Computed values

formula, symmetry, case, theory, remark, theoretical band gap E_g [eV], experimental value
Ag₂InGaS₄, P-3m1, -, r2SCAN meta-GGA, -, 1.32, -
Nb₂TaAu₂, I4/mmm, at the lattice parameters of Nb₂VAu₂, r2SCAN meta-GGA, -, 0.00, -
K₂PuCl₆, P-3m1, -, HISS, -, 3.79, -
NiAuPd₃Al, P-6m2, -, r2SCAN meta-GGA, -, 0.00, -
Ga₄Al₃As₇, R3, P = 2 GPa, B3LYP, doubtful: the result may owe much to the strain of another method's geometry, 2.49, -
Pd₂AuSn, P4/mmm, -, HSEsol, doubtful: it relaxed to a cell whose proportions differ from the given one's by over 8%, 0.00, -
Bi₂Si₂O₇, C2/m, -, DD-r²SCANH, -, 4.31, -
Sn4Ge5Si5, R3m, -2% biaxial strain in the (0001) plane, r2SCAN meta-GGA, -, 0.00, -
lanthanum yttriate (LaYO₃), Imma, biaxially strained by +1% in the (100) plane, HSE06 hybrid DFT, -, 5.12, -
barium zirconium oxide (BaZrO₃), I4/mcm, +4.5% [110]/[001] shear strain, HSE06 hybrid DFT, -, 4.57, "unstrained BaZrO3 (cubic perovskite, Pm-3m): band gap 4.8 eV (powder, UV-visible spectroscopy)"
YPd₂Mg₃, P6/mmm, -, optB86b-vdW, -, 0.00, -
CuGa₂S₄, P-3m1, -, PBEsol+DMFT, -, 0.00, -
InGa3Al2N6, C222, -, GW (G0W0 from PBEsol), -, 2.95, -
NiFe, P4₂/mmc, Pmmm initial structure, HSE06 hybrid DFT, -, 0.00, -
dimolybdenum nitride (Mo₂N), P-31m, -, r2SCAN meta-GGA, -, 0.00, "Mo2N (phase not stated): band gap 0 eV (a metal, no gap)"
SrTiO3, Imma, -, B3PW91, -, 3.62, SrTiO3 (cubic perovskite): band gap 3.25 eV (indirect)
WGaF₆, F-43m, -, SOGGA, -, 0.00, -
Ag₂AuCu₅, Amm2, P = 10 GPa, DFT (PBEsol), -, 0.00, -
iron monoboride (FeB), P-6m2, -, DFT (PBEsol), -, 0.00, "FeB (Pnma): band gap 0 eV (a metal, no gap)"
Pd₇Ag, Fm-3m, -, HSE06 hybrid DFT, -, 0.00, -
Fe₇GaAl₄, P-3m1, -, r2SCAN meta-GGA, -, 0.00, -
Sc₆Si₂BC, C2/m, -, vdW-DF-cx, -, 0.00, -
4Hc-tantalum(IV) selenide, -, -, HSEsol, -, 0.00, "TaSe2 (phase not stated): band gap 0 eV (a metal, no gap)"
BiOF, R-3m, -, M11-L, -, 3.33, BiOF (P4/nmm): band gap 3.64 eV
BaSrY₂O₅, P1, -, DFT-LDA, -, 3.13, -
chalcopyrite ZnSiP2, I-42d, -1.6% biaxial strain in the (110) plane, evGW0@r²SCAN, -, 1.86, "unstrained ZnSiP2 (chalcopyrite, I-42d): band gap 2.1 eV"
B19 WIr, Pmma, +3.38% [001]/[100] shear strain, SCAN, -, 0.00, -
SrAgTeCl, P4/nmm, -, HSE06 hybrid DFT, -, 2.26, -
BaMgNi5P2, P4/mmm, "+1% uniaxial strain along [110], other dimensions held", mBEEF, -, 0.00, -
Hf2IrSi2, C2/m, at 6 GPa, DFT-LDA, -, 0.00, -
Ga6AlP6As, R3m, -, EV93, -, 1.72, -
Y₃RuPb₃Ge₂, P-62m, -, optB88-vdW, -, 0.00, -